Compound  Symmetry  System  expt.  Theory  Remark  Result
trigonal Ge₃S₅Se  P3m1  -  -  PBE+D3(BJ)  -  average volume per atom 19.9 Å3/atom
NiAs-type AsCo  -  -  -  GGA-PBEsol  -  density of states within about 0.2 eV of the Fermi energy 0.623 states/eV per atom; mean Fermi velocity ⟨vF⟩ 4.869 10⁵ m/s; modulus of rigidity (Hill average) 83.56 GPa; E_Hill 217.9 GPa; energy relative to the Pnma phase 38.39 meV per atom; Poisson's ratio νH in the Hill approximation 0.304
monoclinic Ge₅N₈Si  Cc  -  -  GGA-PBEsol  -  length of lattice vector a 8.162 Å; b lattice parameter 14.06 Å; cell parameter along the c axis 5.899 Å; density 4.936 g/cc; mean distance to the closest neighbouring atom 1.799 Å; angle between the a and c axes of the conventional cell 90.11 degrees
tetragonal Pb₃S₂Se  I4/mmm  -  -  GGA-PBEsol  -  calculated energy gap 0.15 eV
tetragonal Ca₂O₆SnV  P4/mmm  -  -  PET-OMat-S (machine-learned potential)  -  average volume per atom 12.5 Å3/atom
Cu2InGaO4  P-3m1  -  -  MACE-MPA-0 (machine-learned potential)  without LO-TO splitting  ω_max(Γ) 658 cm^-1
orthorhombic Ge₂IrPt  Pmn2₁  (001) in-plane biaxial strain of -1.6%  -  r²SCAN  -  maximum first-shell bond length around iridium 3.145 Å; out-of-plane strain ε⊥ for the (001) orientation 1.692 %
fluorite CdF2  Fm-3m  +2.4% biaxial strain in the (111) plane, other dimensions held  unstrained CdF2 (Fm-3m): smallest direct gap 8.4 eV  HSE06@PBE  -  calculated smallest valence-to-conduction band gap at the same k-point 5.330 eV
orthorhombic Al₂AsSb  C222  -4.5% strain along [100], no Poisson relaxation  -  GGA-PBEsol  -  mean distance to the closest neighbouring atom 2.482 Å; shortest Sb nearest-neighbour distance 2.605 Å; maximum first-shell bond length around antimony 2.621 Å
monoclinic NbO₆ScSr₂  C2/c  -  -  GGA-PBEsol  doubtful  electron band mass 0.74 m_e
tetragonal Ca₂LaNaO₁₂Ti₄  P-42m  (100) in-plane biaxial strain of +0.8%  -  GGA-PBE  -  electron band mass 0.70 m_e
Ta3Si5  P4/mmm  -  -  PET-OMAD-S (machine-learned potential)  -  elastic modulus C11 103.1 GPa; elastic modulus C12 271.8 GPa; elastic modulus C13 157.7 GPa; elastic modulus C33 210.9 GPa; elastic modulus C44 71.38 GPa
tetragonal Ga₃InP₄  P-4m2  -  -  PBE+D3(BJ)  doubtful: it includes the strain energy of another functional's geometry  E_f -0.32 eV/atom
GeSi5N8  Pm  -  -  GGA-PBE  -  shortest Ge nearest-neighbour distance 1.811 Å; maximum first-shell bond length around germanium 1.846 Å
tetragonal GeSi₃W₂  I4₁md  uniaxial [001] strain of +2%  -  GGA-PBE  -  calculated energy gap 0.00 eV
trigonal GaInPSb  P3m1  -  -  HSE06+D3(BJ)  -  calculated energy gap 0.68 eV
rhombohedral BCr₂LaO₆  R32  -  -  MACE-MPA-0 (machine-learned potential)  not the ground state; without LO-TO splitting  ω_max(Γ) 974 cm^-1
SnS2  I-42d  -  SnS2 (CdI2 type (C6), P-3m1): smallest direct gap 2.88 eV (direct transition, optical absorption)  TASK  -  calculated smallest valence-to-conduction band gap at the same k-point 2.762 eV
hexagonal CNa₆S  P-6m2  -  -  GGA-PBE  -  length of lattice vector a 4.830 Å; cell parameter along the c axis 8.657 Å; density 1.728 g/cc; mean distance to the closest neighbouring atom 2.670 Å
AlB2-type B₂Ti  P6/mmm  [0001]–[1-100] shear strain: +2.25%  -  GGA-PBEsol  without LO-TO splitting  ω_max(Γ) 900 cm^-1
trigonal F₆GeK₂  -  uniaxial [0001] strain of -1.5%  -  GGA-PBEsol  -  electron band mass 0.67 m_e
orthorhombic NbO₄Ti  Cmmm  -  -  GGA-PBEsol  -  density of states within about 0.2 eV of the Fermi energy 0.587 states/eV per atom
rhombohedral Al₂In₅P₅Sb₂  R3m  -  -  GGA-PBEsol  -  average volume per atom 26.4 Å3/atom
rhombohedral AlInMgO₄  R3m  uniaxial [0001] strain of +2.4%  -  GGA-PBEsol  -  average volume per atom 11.3 Å3/atom
jadeite (AlNaO₆Si₂)  C2/c  -  -  mBJ  doubtful  hole conductivity effective mass (directional harmonic mean) 3.663 m_e
tetragonal InMgP₂Rb  P-4m2  -  -  GGA-PBEsol  -  electron band mass 0.19 m_e
tetragonal HfNbO₆Pb₂  P4/mmm  -  -  MACE-MPA-0 (machine-learned potential)  -  modulus of rigidity (Hill average) 55.66 GPa; E_Hill 150.1 GPa; elastic modulus C11 238.2 GPa; elastic modulus C12 153.7 GPa; elastic modulus C13 103.9 GPa; elastic modulus C33 285.6 GPa
α-N₄Si₃  P31c  -  formation enthalpy -828.9 kJ/mol (α)  LDA  doubtful: it includes the strain energy of another functional's geometry  E_f -1.48 eV/atom
double perovskite Ba₂InO₆Ta  -  -  -  LAK  doubtful: it includes the strain energy of another functional's geometry  E_f -3.07 eV/atom
monoclinic MgO₃Ti  C2/m  (001) in-plane biaxial strain of +1.5%  unstrained MgO3Ti (R-3): highest zone-centre phonon 714 cm⁻¹ (powder, 293 K, Raman spectroscopy)  GGA-PBEsol  without LO-TO splitting  ω_max(Γ) 817 cm^-1
rhombohedral CoMgO₆Ti₂  R3  constrained to the MgMnTi₂O₆ lattice  -  GGA-PBE  -  mean distance to the closest neighbouring atom 1.926 Å; Co-site bond length averaged over the 6 nearest neighbours 2.134 Å
t-O₂Zr  -  -  highest zone-centre phonon 648 cm⁻¹ (tetragonal, powder, Raman spectroscopy)  PET-OMat-S+D3(BJ) (machine-learned potential)  without LO-TO splitting  ω_max(Γ) 635 cm^-1